DFT results

With DFT-PBE, we obtain for a (010)-oriented monoclinic sodium hydroxide surface (slab thickness = 6.7 Å) a calculated smallest direct gap of 2.777 eV.
With DFT-r2SCAN, we obtain for a (11-20)-oriented Cd1 Pb1 S1 Se1 surface [P3m1] (slab thickness = 8.1 Å) a calculated smallest direct gap of 1.801 eV.
Calculations on a free-standing 2D crystal of Bi1 Sb1 Sn1 Te4 [R3m] (layer count 2) with RPBE yield a calculated smallest direct gap of 0.523 eV.
Calculations on SnPtS2Se2 [Pm] with DFT (LDA) (remark: doubtful: the gap is so narrow that the bands may be crossed or inverted) yield a calculated smallest direct gap of 0.475 eV.
With HSE06@PBE, we obtain for W2MoS3Se3 [Cm] a calculated smallest direct gap of 1.810 eV.
Calculations on a (110) film of BAs (about 14 Å thick) with DFT-r2SCAN yield a calculated smallest direct gap of 1.846 eV.
With HSE06@PBE, we obtain for a (11-20)-oriented Cl1 Li4 N1 surface [R-3m] (slab thickness = 3.6 Å) a calculated smallest direct gap of 1.899 eV.
With HSE06@PBE, we obtain for a (10-11)-oriented CaAl2Si2-type BaCd2As2 surface (slab thickness = 6.9 Å) a calculated smallest direct gap of 1.069 eV. Experiment gives bulk BaCd2As2 (P-3m1) a band gap of 0.73 eV (powder, photoluminescence).
Calculations on rutile-type silica with HSE06@PBE yield a calculated smallest direct gap of 7.170 eV. In the lab, SiO2 (P42/mnm) shows an optical gap of 8.75 eV (single crystal, 290 K, optical absorption threshold).
With HSE06@PBE, we obtain for orthorhombic zinc monoantimonide [Pbca] (remark: doubtful: the step to a band edge, which was taken from another method's bands, may not hold here) a calculated smallest direct gap of 0.804 eV.
Calculations on As4 Ca3 In2 [Pnnm] with HSE06@PBE yield a calculated smallest direct gap of 0.825 eV.
Calculations on Ge3STe2 [Cm] with HSE06@PBE yield a calculated smallest direct gap of 0.743 eV.
Calculations on Be1 S3 Zn2 [P3m1] with DFT-r2SCAN yield a calculated smallest direct gap of 3.405 eV.
Calculations on a (11-20)-oriented ordered Cd0.5Zn0.5Se surface [P3m1] (slab thickness = 4.1 Å) with DFT-r2SCAN yield a calculated smallest direct gap of 2.816 eV. As measured, bulk Cd0.5Zn0.5Se (alloy, F-43m) has a band gap of 2.1 eV (experimental value quoted from Adachi's 2009 compilation).
Calculations on a sheet of Mo2S3Se [Pmn21] (2 layers) with HSE06@PBE yield a calculated smallest direct gap of 1.860 eV.
With HSE06@PBE, we obtain for a sheet of alpha-PtO2 [P-3m1] (3 layers) a calculated smallest direct gap of 3.491 eV.
Calculations on the (101) surface of tetragonal InTe [I4/mcm] (8.3 Å film) with DFT-PBE yield a calculated smallest direct gap of 0.864 eV. When bulk InTe (tetragonal TlSe-type, I4/mcm) is measured, the band gap is 0.4 eV (77 K, scanning tunnelling spectroscopy).
Calculations on a sheet of 4H-SnS2 [P63mc] (3 layers) with TPSS yield a calculated smallest direct gap of 1.684 eV. When bulk SnS2 (CdI2 type, P-3m1) is measured, the smallest direct gap is 2.88 eV (single crystal, forbidden direct transitions, optical absorption).
With rev-vdW-DF2, we obtain for a sheet of PbSnI6 [R3] (1 layer) a calculated smallest direct gap of 0.816 eV.
With DFT-r2SCAN, we obtain for a (010)-oriented Nb1 O5 V1 surface [Cm] (slab thickness = 9.3 Å) a calculated smallest direct gap of 2.061 eV.
With DFT-PBEsol, we obtain for a (11-20)-oriented ordered Mg0.75Zn0.25S surface [P-6m2] (slab thickness = 8.4 Å) a calculated smallest direct gap of 2.208 eV.
Calculations on a (11-20)-oriented 2H-cuprous aluminate surface [P63/mmc] (slab thickness = 7.2 Å) with DFT-HSE06 yield a calculated smallest direct gap of 2.928 eV.
With HSEsol, we obtain for a free-standing 2D crystal of Bi1 Ge1 In1 Te4 [R3m] (1-layer) a calculated smallest direct gap of 1.050 eV.
With HSE06@PBE, we obtain for a (0001)-oriented slab of silicon nitride (about 7 Å thick, with arsenic in place of the outermost nitrogen) a calculated smallest direct gap of 2.103 eV.